Simulation summary

crystal, space group, system, theory, remark, maximum zone-center phonon frequency (no LO-TO splitting) [cm⁻¹], measured
Ni2AuSn2, P3m1, at 3 GPa, DFT-PBEsol, without LO-TO splitting, 251, -
Ca2Pd3Si, R-3m, +1% biaxial strain in the (11-20) plane, DFT-PBEsol, without LO-TO splitting, 273, -
MoMnFeAl, P4mm, -, DFT-HSE06, without LO-TO splitting, 397, -
CaNi3ZnAl intermetallic, "P2/m, monoclinic", -, DFT-r2SCAN, without LO-TO splitting, 363, -
CuSnAsTe, "R3m, rhombohedral", -, DFT-PBEsol, without LO-TO splitting, 223, -
CsI, P63/mmc, -, DFT-HSE06, without LO-TO splitting, 67, CsI (Pm-3m): highest zone-centre phonon 63.71 cm⁻¹ (measured phonon dispersion)
CoPt3 intermetallic, "C2/m, monoclinic", "+3.6% biaxial strain in the (001) plane, other dimensions held", DFT-r2SCAN, without LO-TO splitting, 166, -
SrNi2Si2N, "I4/mmm, tetragonal", "+3% uniaxial strain along [100], other dimensions held", DFT-r2SCAN, without LO-TO splitting, 918, -
AcAg2BS4, I222, -2.4% uniaxial strain along [100], PET-OMat-S (machine-learned potential), without LO-TO splitting, 619, -
ordered LiSe0.75S0.25, "P3m1, trigonal", +5.4% shear strain between [0001] and [11-20], DFT-r2SCAN, without LO-TO splitting, 357, -
Ti2Co intermetallic, "I4/mmm, tetragonal", -, DFT-PBEsol, without LO-TO splitting, 334, -
MoVS2Se2, P3m1, at 3 GPa, rVV10, without LO-TO splitting, 411, -
Ti2AlRh intermetallic, "P4/mmm, tetragonal", -, DFT (LDA), without LO-TO splitting, 373, -
tin silicide (SnSi5), "P2/m, monoclinic", -, DFT-r2SCAN, without LO-TO splitting, 501, -
magnesium copper germanide (Mg3Cu3Ge), "R-3m, rhombohedral", -, DFT-HSE06, without LO-TO splitting, 329, -
Ca4N2ClI, P-6m2, -1% uniaxial strain along [11-20], PET-OMat-S (machine-learned potential), without LO-TO splitting, 477, -
MgCd2S2Te, "P3m1, trigonal", +1.5% biaxial strain in the (0001) plane, SevenNet-l3i5 (machine-learned potential), without LO-TO splitting, 278, -
silver fluoride (AgF2), "P21/c, monoclinic", -, DFT-HSE06, without LO-TO splitting, 475, -
Hf3S3SeTe2, "P31m, trigonal", -, rVV10, without LO-TO splitting, 276, -
barium strontium hafnium sulfide (BaSrHf3S8), "Cm, monoclinic", -, MACE-MPA-0 (machine-learned potential), without LO-TO splitting, 341, -
TlIrTe2, P-3m1, on the lattice of KIrTe2, SevenNet-0 (machine-learned potential), without LO-TO splitting, 127, -
Ca2ZnGa intermetallic, "Fm-3m, cubic", on the lattice of Ca2AuGa, DFT-PBEsol, without LO-TO splitting, 199, -
NaSrRhF6, P312, -, PET-MAD-S 1.6 (machine-learned potential), without LO-TO splitting, 524, -
silver aluminum silicide (AgAl4Si), "I41/amd, tetragonal", -, SevenNet-0 (machine-learned potential), without LO-TO splitting, 308, -
Na4Au2PAs, "Amm2, orthorhombic", -, DFT-r2SCAN, without LO-TO splitting, 327, -
GeSi11, Pmm2, -, DFT (LDA), without LO-TO splitting, 509, -
Rb2PbSe2O8, "R-3m, rhombohedral", on the lattice of K2PbSe2O8, DFT-PBEsol, without LO-TO splitting, 894, -
SrGe5Te6, C2/m, -, DFT-PBEsol, without LO-TO splitting, 159, -
silver manganese aluminum telluride (AgMnAlTe3), "Cm, monoclinic", -, DFT-r2SCAN, not the ground state; without LO-TO splitting, 326, -
ZrTaW8 intermetallic, "P-1, triclinic", -, DFT-r2SCAN, without LO-TO splitting, 275, -
CsNbOBrCl3, P1, on the lattice of CsVOBrCl3, DFT-PBEsol, without LO-TO splitting, 946, -
strontium gadolinium oxide (SrGdO4), "Cm, monoclinic", -, MACE-MPA-0 (machine-learned potential), without LO-TO splitting, 906, -